Formula; Space group; Case; Method; Remark; Result; measured
hexagonal Zr3Y; P63/mmc; -; AM05; -; V/N 24.3 Å3/atom; -
B2NP; Pmn21; -; DFT-PBEsol; -; distance from P to its farthest first-shell neighbor 1.965 Å; -
monoclinic ZnCu2SiSTe3; Cm; -; HISS; -; V/N 24.2 Å3/atom; -
rhombohedral Zn2CsBO3Cl2; R32; -; DFT (LDA); -; V/N 21.7 Å3/atom; -
ZrVSi; P4/nmm; -; OFR2; -; V/N 16.1 Å3/atom; volume = 16.41 Å³/atom (diffraction)
tetragonal Ca4RbKCs2Sb4; I4mm; -1.5% axial strain in the [100] direction; vdW-DF-cx; -; V/N 40.6 Å3/atom; -
La2Ag2SiSn; P3m1; -; PET-OMat-S (machine-learned potential); without LO-TO splitting; ω_max(Γ) 221 cm⁻¹; -
tetragonal La2CaSbN; P4/mmm; -; DFT-PBEsol; -; bulk elastic modulus 75 GPa; -
hexagonal KIF2; P63/mmc; biaxially strained by -1.5% in the (10-10) plane; DFT-PBEsol; -; computed minimum direct energy gap 1.574 eV; -
orthorhombic Cd3ZnS2Te2; Fmm2; -; HISS+SOC; -; computed E_gap 1.54 eV; -
monoclinic Ga4InAgTeS3Se4; Cm; -; r2SCAN+D4; -; V/N 24.9 Å3/atom; -
orthorhombic TaHfB2; Amm2; -; MS-B86bl; -; V/N 12.0 Å3/atom; -
monoclinic Ga4AlP2Bi3; Cm; -; DFT-HSE06; -; V/N 26.7 Å3/atom; -
tetragonal Ti4C; I41/amd; -; LAK; doubtful: it includes the strain energy of another functional's geometry; formation energy -0.26 eV per atom; -
tetragonal Al3Ru4Mo; P4/mmm; -; DFT-PBEsol; -; "DOS within ~0.2 eV of E_F 0.416 states/eV per atom; Hill-averaged shear modulus G_H 116.7 GPa; Young's modulus (Voigt–Reuss–Hill average) 302.1 GPa; C11 407.7 GPa; C12 164.0 GPa; C13 162.6 GPa"; -
tetragonal In3AlZn2Ti6; I4mm; -; DFT-PBEsol; -; "longitudinal wave speed c_L in a polycrystal 5.484 km s⁻¹; polycrystalline shear wave velocity 3.044 km s⁻¹; elastic Debye temperature θ_D 394.3 K"; -